Simulation summary

## CaB3O3(OH)5·4H2O (P21/c)
rVV10 results
bulk modulus B: 37 GPa

## CsCl-type TmCd (Pm-3m)
RPBE results
bulk modulus B: 55 GPa

## scheelite-type GeHfO₄
vdW-DF-cx results
bulk modulus B: 235 GPa
lab value: bulk modulus 242 GPa

## hexagonal La₂O₃ (No. 164)
PBE+D3 results
bulk modulus B: 119 GPa
lab value: bulk modulus 113 GPa (A-type hexagonal)

## hcp Y (P63/mmc)
SCAN results
bulk modulus B: 40 GPa
lab value: bulk modulus 41.2 GPa (hexagonal)

## α-AlC₂Ti₃
r2SCANh results
bulk modulus B: 176 GPa
lab value: bulk modulus 156 GPa (MAX phase)

## spinel Cr₂FeO₄
vdW-DF2 results
bulk modulus B: 157 GPa
lab value: bulk modulus 203.3 GPa (chromite, spinel, single crystal, 298 K, adiabatic)

## chalcopyrite-type GeP₂Zn
optB88-vdW results
bulk modulus B: 74 GPa
lab value: bulk modulus 79 GPa (energy-dispersive x-ray diffraction in a diamond anvil cell)

## Ag
hybrid DFT (HSE06) results
bulk modulus B: 87 GPa
lab value: bulk modulus 105 GPa (adiabatic)

## xenotime O₄PTb
LDA, under hydrostatic pressure results
bulk modulus B: 165 GPa

## α-B₃BiO₆
BEEF-vdW, Reuss's bound, as under hydrostatic pressure results
bulk modulus B: 35 GPa
lab value: bulk modulus 38 GPa (high-pressure powder XRD)

## PbFCl-type ClFSr
HSEsol results
bulk modulus B: 56 GPa
lab value: bulk modulus 53.7 GPa

## skutterudite CoAs3 (Im-3)
RPBE results
bulk modulus B: 106 GPa
lab value: bulk modulus 101 GPa (skutterudite)

## orthorhombic perovskite F₃MnNa
vdW-DF2 results
bulk modulus B: 63 GPa

## delta-AlHO₂ (No. 31)
r2SCAN+D4 results
bulk modulus B: 179 GPa
lab value: bulk modulus 162.9 GPa (single crystal, Brillouin scattering)

## MnB4 (P21/c)
rVV10 results
bulk modulus B: 268 GPa
lab value: bulk modulus 254 GPa (monoclinic, Peierls-distorted, synchrotron powder X-ray diffraction in diamond anvil cell)

## rock-salt KCl (Fm-3m)
PET-OMat, Reuss's bound at 300 K, on a structure that the potential relaxed and DFT didn't results
bulk modulus B: 13 GPa
lab value: bulk modulus 17.4 GPa (ultrasonic)

## reedmergnerite (BNaO₈Si₃)
rVV10 results
bulk modulus B: 76 GPa
lab value: bulk modulus 69 GPa (reedmergnerite, single crystal, high-pressure X-ray diffraction)

## chalcopyrite CuGaS₂
rev-vdW-DF2 results
bulk modulus B: 79 GPa
lab value: bulk modulus 97 GPa

## siderite (CFeO₃)
LAK results
bulk modulus B: 121 GPa
lab value: bulk modulus 123.7 GPa (siderite)

## cyanospinel C₄K₂N₄Zn
HSEsol results
bulk modulus B: 18 GPa

## α-Fe₂O₃
RPBE results
bulk modulus B: 160 GPa
lab value: bulk modulus 231 GPa (powder, X-ray diffraction under hydrostatic compression below 30 kbar)

## AlC₃Ta₄ (No. 194)
rVV10 results
bulk modulus B: 234 GPa
lab value: bulk modulus 260 GPa

## cassiterite (O₂Sn)
r2SCAN+rVV10 results
bulk modulus B: 213 GPa
lab value: bulk modulus 203 GPa (polycrystal, 293 K, adiabatic)

## orthorhombic NiSi (No. 62)
PBEsol, Reuss's bound at 300 K, on the crystal relaxed again in that results
bulk modulus B: 174 GPa
lab value: bulk modulus 165 GPa (powder, 300 K, synchrotron X-ray diffraction in a diamond anvil cell)

## monoclinic InNbO₄
DFT (PBE) results
bulk modulus B: 161 GPa
lab value: bulk modulus 179 GPa (powder, synchrotron X-ray diffraction under pressure)

## pyrochlore O₇Ti₂Y₂
r2SCANh results
bulk modulus B: 210 GPa
lab value: bulk modulus 204 GPa (high-pressure X-ray diffraction)

## NiSO4·H2O (C2/c)
revPBE, Reuss's bound, as under hydrostatic pressure results
bulk modulus B: 49 GPa
lab value: bulk modulus 60 GPa (monoclinic kieserite type (alpha), high-pressure crystallography)

## szomolnokite (FeSO₄·H₂O)
revPBE+D3, Reuss's bound, as under hydrostatic pressure results
remark: D3 may have made this false
bulk modulus B: 46 GPa
lab value: bulk modulus 45 GPa (high-pressure diffraction)

## rock salt BrLi
vdW-DF3-opt2 results
bulk modulus B: 29 GPa
lab value: bulk modulus 24.27 GPa (NaCl structure, Murnaghan fit to 45 kbar, piston displacement compression)

## filled skutterudite Fe₄LaSb₁₂
r2SCANh results
bulk modulus B: 64 GPa
lab value: bulk modulus 88.9 GPa (polycrystal, experimental value quoted from Recknagel et al.)

## brucite Mg(OH)2 (P-3m1)
HSEsol, Reuss's bound, as under hydrostatic pressure results
bulk modulus B: 50 GPa
lab value: bulk modulus 42 GPa (brucite)